Task: estimate the PBE result for a nanosheet of VSn3S8 (remark: doubtful: a missing or small moment may come from starting with too little spin, or none).
Answer: density of states within about 0.2 eV of the Fermi level 0.508 states/eV per atom

Task: estimate the PBE result for Ni4GeSi3 [R3] (+3% biaxial strain in the (0001) plane, other dimensions held) (remark: doubtful).
Answer: density of states within about 0.2 eV of the Fermi level 0.376 states/eV per atom

Q: What does PBE give for Ag2CuGa [P4/mmm] (under an applied pressure of 16 GPa)?
A: The density of states within about 0.2 eV of the Fermi level is 0.281 states/eV per atom.

Task: estimate the PBEsol result for anti-CdI2-type disilver monofluoride.
Answer: density of states within about 0.2 eV of the Fermi level 0.122 states/eV per atom, shear modulus (Hill average) 29.47 GPa, Young's modulus (Hill average) 81.42 GPa, elastic constant C11 139.7 GPa, elastic constant C12 77.45 GPa and elastic constant C13 101.6 GPa

Q: What does PBE give for Hf2NbO6 [P-3m1]?
A: The density of states within about 0.2 eV of the Fermi level is 0.683 states/eV per atom.

Task: estimate the LDA (VWN) result for InAgF2Cl2 [P4mm] (under an applied pressure of 1 GPa).
Answer: density of states within about 0.2 eV of the Fermi level 0.191 states/eV per atom

Q: What does PBE give for WMoN2 [P3m1] (at 4 GPa)?
A: The density of states within about 0.2 eV of the Fermi level is 0.332 states/eV per atom.

Task: estimate the r2SCAN result for Pt5CoSi2Ge [Pm].
Answer: density of states within about 0.2 eV of the Fermi level 0.309 states/eV per atom, spin polarisation near the Fermi level -47.96 % and largest spin moment on one atom 1.219 μB

Task: estimate the LAK result for niobium monophosphide [Fm-3m].
Answer: density of states within about 0.2 eV of the Fermi level 0.652 states/eV per atom

Q: What does PBEsol give for W2Mo3N5 [P-6m2] ((0001) biaxial strain, ε = -0.8%) (remark: doubtful)?
A: The density of states within about 0.2 eV of the Fermi level is 0.555 states/eV per atom and the energy relative to the unstrained cell is 2.518 meV/atom.

Task: estimate the PBE result for yttrium manganate [P63/mmc] (lattice fixed to that of ScMnO3).
Answer: density of states within about 0.2 eV of the Fermi level 0.119 states/eV per atom, spin polarisation near the Fermi level -25.30 % and largest spin moment on one atom 3.706 μB
Measurements on unstrained YMnO3 (hexagonal, P63cm) find an ordered moment of 2.9 μB (for Mn, 30 K, neutron powder diffraction).

Q: What does r2SCAN give for a nanosheet of niobium(IV) sulfide (lattice fixed to that of NbSe2)?
A: The density of states within about 0.2 eV of the Fermi level is 1.089 states/eV per atom.

Task: estimate the PBEsol result for ScNbB4 [P6/mmm].
Answer: density of states within about 0.2 eV of the Fermi level 0.158 states/eV per atom, shear modulus (Hill average) 247.0 GPa, Young's modulus (Hill average) 556.7 GPa, elastic constant C11 620.1 GPa, elastic constant C12 58.27 GPa and elastic constant C13 115.1 GPa

Q: What does revPBE give for InSn [Pm-3m]?
A: The density of states within about 0.2 eV of the Fermi level is 0.555 states/eV per atom and the mean Fermi velocity is 12.49 10⁵ m/s.

Task: estimate the PBE result for Ge2InScTe5 [P3m1].
Answer: density of states within about 0.2 eV of the Fermi level 0.417 states/eV per atom

Task: estimate the revPBE result for Li3In [Fm-3m].
Answer: density of states within about 0.2 eV of the Fermi level 0.410 states/eV per atom, mean Fermi velocity 8.377 10⁵ m/s, shear modulus (Hill average) 14.98 GPa, Young's modulus (Hill average) 37.07 GPa, elastic constant C11 30.97 GPa and elastic constant C12 19.77 GPa

Task: estimate the r2SCAN result for a nanosheet of TaMoTe4.
Answer: density of states within about 0.2 eV of the Fermi level 0.621 states/eV per atom

Q: What does LDA give for 1T-tantalum(IV) telluride [P-3m1]?
A: The density of states within about 0.2 eV of the Fermi level is 0.592 states/eV per atom and the mean Fermi velocity is 5.355 10⁵ m/s.

Task: estimate the SCAN result for Pd3Ag3Sn2 [Pmm2].
Answer: density of states within about 0.2 eV of the Fermi level 0.379 states/eV per atom

Q: What does optB88-vdW give for PtCoCu2 [R3m]?
A: The density of states within about 0.2 eV of the Fermi level is 0.851 states/eV per atom, the mean Fermi velocity is 3.638 10⁵ m/s, the spin polarisation near the Fermi level is -59.89 % and the largest spin moment on one atom is 1.719 μB.

Q: What does PBEsol give for NiAuSn8 [C222] (under uniaxial strain of -2.25% in the [010] direction)?
A: The density of states within about 0.2 eV of the Fermi level is 0.378 states/eV per atom and the uniaxial stress, positive in tension is -2.091 GPa.

Task: estimate the LDA result for InMnO3 [P63/mmc] ((0001) biaxial strain, ε = -2.4%) (remark: not the ground state).
Answer: density of states within about 0.2 eV of the Fermi level 0.171 states/eV per atom, spin polarisation near the Fermi level 4.85 % and largest spin moment on one atom 3.574 μB
Experimentally, InMnO3 (P63cm) has an ordered moment of 3.25 μB (for Mn, at 1.5 K, by neutron diffraction, on a powder).

Q: What does PBEsol give for Ta3Si5 [P4/mmm] (at 10 GPa)?
A: The density of states within about 0.2 eV of the Fermi level is 0.752 states/eV per atom.

Q: What does optB88-vdW give for HfGeSi [Fdd2] (at 1.5 GPa)?
A: The density of states within about 0.2 eV of the Fermi level is 0.337 states/eV per atom.